DFT results

crystal	space group	case	functional	remark	result	experiment
B2 RuAl	-	-	PBE	-	mean atomic volume 13.5 Å³ per atom	volume = 13.39 Å³/atom (diffraction)
Mo4S3Se5	P3m1	-0.8% biaxial strain in the (0001) plane	GFN1-xTB (tight binding)	doubtful: it relaxed to a cell whose proportions differ from the given one's by over 8%	strain energy Es 1.299 meV/atom; direction-averaged in-plane stress σip (positive for tension) -1.360 GPa	-
CoAgCu2	Pmm2	-1.6% uniaxial strain along [001]	AM05	-	net spin moment 0.37 Bohr magnetons per atom	-
Ba2LiScO4	P4/mmm	biaxial ε∥ = -0.5%, (001) plane	rigid-ion Morse (force field)	-	mean atomic volume 18.0 Å³ per atom	-
ordered In0.75Ga0.25Se	P3m1	biaxial ε∥ = -1%, (0001) plane	LDA	-	average electron effective mass 0.06 m_0	-
KSrCO3F	P-6m2	-2% biaxial strain in the (0001) plane	PBE	doubtful	harmonic mean of the directional hole effective masses 1.806 m_0	-
Ru4Ir	P-3m1	under uniaxial strain of -1% in the [0001] direction	PBE	-	mean atomic volume 13.8 Å³ per atom	-
Rb3K3Ag2O2	P4mm	-	PBE	-	density 3.038 g/cm3; average distance from each atom to its closest neighbor 2.959 angstrom; unit cell dimension a 5.543 angstrom; cell length c 11.05 angstrom	-
Co2Ni2GeSi3	Pm	under uniaxial strain of -1% in the [001] direction	PBEsol	-	DOS within ~0.2 eV of EF 0.339 states/eV per atom; strain energy Es 0.602 meV/atom; uniaxial tensile stress (negative in compression) -1.630 GPa	-
ordered Mg0.75Zn0.25O	P4/mmm	under uniaxial strain of -3.6% in the [001] direction	GLLB-SC	-	theoretical minimum direct band gap 5.646 eV	-
Ag2Al3	P-3m1	-	PBE	-	mean atomic volume 18.2 Å³ per atom	-
Ga3LuO6	Cm	-	PBEsol	doubtful	harmonic mean of the directional hole effective masses 0.997 m_0	-